With PBEsol, we obtain for NaOsO3 [P21/m] (remark: the magnetic order is undecided) a maximum local moment m<sub>max</sub> of 0.17 Bohr magnetons, a magnetization of 0.00 T, an absolute DOS spin polarization at E<sub>F</sub> of 0.0 % and an energetic preference for ferromagnetism over the lowest-lying alternative ordering of 0.0 meV per magnetic atom. In experiments on NaOsO3 (perovskite, Pnma), the ordered moment is 1 μB (for Os).
With r2SCAN+U+rVV10, we obtain for rhombohedral Ca<sub>4</sub>FeO<sub>5</sub> [R-3m] a calculated energy band gap of 2.7 eV.
Calculations on monoclinic calcium ferrate(IV) [P2<sub>1</sub>/c] with PBE0 yield a heat of formation of -2.1 eV atom⁻¹.
Calculations on 6H-perovskite Ba<sub>3</sub>FeRu<sub>2</sub>O<sub>9</sub> with r2SCAN yield a maximum local moment m<sub>max</sub> of 3.77 Bohr magnetons, a magnetization of 0.00 T, an absolute DOS spin polarization at E<sub>F</sub> of 0.0 % and an energetic preference for ferromagnetism over the lowest-lying alternative ordering of -15 meV per magnetic atom.
With PBE, we obtain for Cu2MgMn3O8 [R-3m] a mass density of 5.12 g cm⁻³ and an E<sub>coh</sub> of 4.82 eV atom⁻¹.
With r2SCAN, we obtain for orthorhombic europium(III) arsenate [Cmcm] a calculated direct gap E<sub>g</sub>^dir of 0.50 eV.
Calculations on monoclinic TlNbO<sub>4</sub> [P2/c] (start: r²SCAN) with GW (G₀W₀@r2SCAN) yield a calculated energy band gap of 3.5 eV.
Calculations on PdBrCl [Pc] with HSE06 yield a calculated energy band gap of 1.8 eV.
With PBEsol, harmonic, we obtain for rhombohedral Cs<sub>2</sub>Pd<sub>3</sub>Se<sub>5</sub> [R-3m] (element: Cs) a Cs RMS thermal displacement per Cartesian direction at 298 K from PBEsol of 0.208 angstrom.
With r2SCAN, we obtain for monoclinic NiIr<sub>3</sub>AlSi<sub>3</sub> [P2<sub>1</sub>] (nonmagnetic calculation) a calculated energy band gap of 0.0 eV.
Calculations on NaZrS2 [R-3m] with r2SCAN yield a bulk modulus B<sub>0</sub> of 65 GPa.
Calculations on tetragonal La<sub>2</sub>Mn<sub>2</sub>O<sub>3</sub>S<sub>2</sub> [I4/mmm] (start: HSE06) with G₀W₀@HSE06 yield a G₀W₀(HSE06) fundamental gap of 3.26 eV, a minimum spin-conserving direct band gap (HSE06+G0W0) of 3.70 eV, a splitting between majority- and minority-spin conduction band edges in HSE06-based G0W0 of 0.00 eV and an exchange splitting of the valence band maximum from G0W0 on top of HSE06 of 0.00 eV.
With HSEsol, we obtain for cubic Ba<sub>2</sub>SbI [Fm-3m] a calculated energy band gap of 1.3 eV.
With r2SCAN+U, we obtain for monoclinic Fe<sub>5</sub>V<sub>3</sub>O<sub>12</sub> [P2<sub>1</sub>] a V/N of 11 Å3/atom.
With r2SCAN, we obtain for cubic Zn<sub>3</sub>PtS<sub>4</sub> [Pm-3m] a V/N of 16 Å3/atom.
With r2SCAN, we obtain for orthorhombic ZrIr [Pnma] a net magnetic moment μ of 0.0 Bohr magnetons per atom.
With r2SCAN, we obtain for rhombohedral titanium sesquisulfide [R-3] a mass density of 3.59 g cm⁻³, a decomposition energy ΔE<sub>d</sub> (compound minus competing phases) of 20 meV per atom, an E<sub>coh</sub> of 5.27 eV atom⁻¹ and a density of states at the Fermi energy of 0.61 per eV per atom. Experiment gives Ti2S3 (phase not stated) a density of 3.52 g/cm³.
Calculations on cubic Ag<sub>3</sub>SCl [Pm-3m] with HSE06 yield a calculated direct gap E<sub>g</sub>^dir of 3.34 eV.
With G₀W₀@r2SCAN, we obtain for tetragonal magnesium metaborate [I-4] (start: r²SCAN) a minimum over k of E<sub>c</sub>(k) − E<sub>v</sub>(k) in r2SCAN-based G0W0 of 10.42 eV and an E<sub>g</sub>,dir − E<sub>g</sub> (G0W0 on r2SCAN) of 0.30 eV.
Calculations on tetragonal indium monotelluride [I4/mcm] with r2SCAN yield a mass density of 6.04 g cm⁻³. In experiments on it, the density is 6.29 g/cm³ (tetragonal).
Calculations on monoclinic Mg<sub>5</sub>Al<sub>2</sub>Po<sub>3</sub>Se<sub>5</sub> [Cm] with r2SCAN+rVV10 yield a net magnetic moment μ of 0.0 Bohr magnetons per atom.
With r2SCAN+U, we obtain for orthorhombic NaCaVF<sub>5</sub> [Pmc2<sub>1</sub>] a net magnetic moment μ of 0.0 Bohr magnetons per atom.
Calculations on monoclinic antimony telluroiodide [C2/m] with r2SCAN yield a V/N of 38 Å3/atom. In the lab, it shows a volume of 34.63 Å³/atom (diffraction).
Calculations on LuBO3 [P21/m] with r2SCANh yield a calculated direct gap E<sub>g</sub>^dir of 6.14 eV, a mass density of 7.24 g cm⁻³ and a decomposition energy ΔE<sub>d</sub> (compound minus competing phases) of 103 meV per atom. Experimentally, LuBO3 (phase not stated) has a density of 6.9 g/cm³.